DFT results

DFT (LDA) run on indium nitride, (10-10) surface, 6.1 Å thin film finished: electron affinity χ = 4.9 eV; vs measured: InN (P63mc): electron affinity 5.8 eV (approximate)
HSEsol run on 2H-silicon carbide, (10-10) surface, H-terminated 5.4 Å slab finished: electron affinity χ = 1.3 eV
BLYP run on rock-salt calcium selenide (#225), (0 0 1) surface, 11.9 Å thin film finished: electron affinity χ = 2.3 eV; vs measured: CaSe (Fm-3m): electron affinity 2.32 eV (temperature dependence of conductivity and thermionic emission)
DFT (PBEsol) run on orthorhombic Si5C (#44), (1 0 0) surface, 3.5 Å thin film finished: electron affinity χ = 4.4 eV
DFT (PBE) run on orthorhombic SiGe (#44), (1 1 0) surface, H-terminated 6.9 Å slab finished: electron affinity χ = 3.5 eV
DFT (r2SCAN) run on CdI2-type hafnium diselenide, two-dimensional crystal, 4-layer finished: electron affinity χ = 5.1 eV
DFT (PBE) run on monoclinic Na4ZrCO6 (#5), (1 0 0) surface, 9.3 Å thin film finished: electron affinity χ = 1.5 eV
RPBE+D3 run on trigonal InGaNSb (#156), (11-20) surface, 3.9 Å thin film finished: electron affinity χ = 3.1 eV
rSCAN run on silicon, (1 1 0) surface, H-terminated 3.8 Å slab finished: electron affinity χ = 2.9 eV
DFT (PBEsol) run on orthorhombic silver copper sulfide (#63), (1 0 0) surface, 3.9 Å thin film finished: electron affinity χ = 3.0 eV
HSE06@PBE run on monoclinic Pb4S2SeTe (#12), (1 0 0) surface, 21.1 Å thin film finished: electron affinity χ = 4.3 eV
DFT (PBEsol) run on indium phosphide, (110)-oriented film, ca. 10 Å thick, outermost phosphorus exchanged for antimony finished: electron affinity χ = 4.0 eV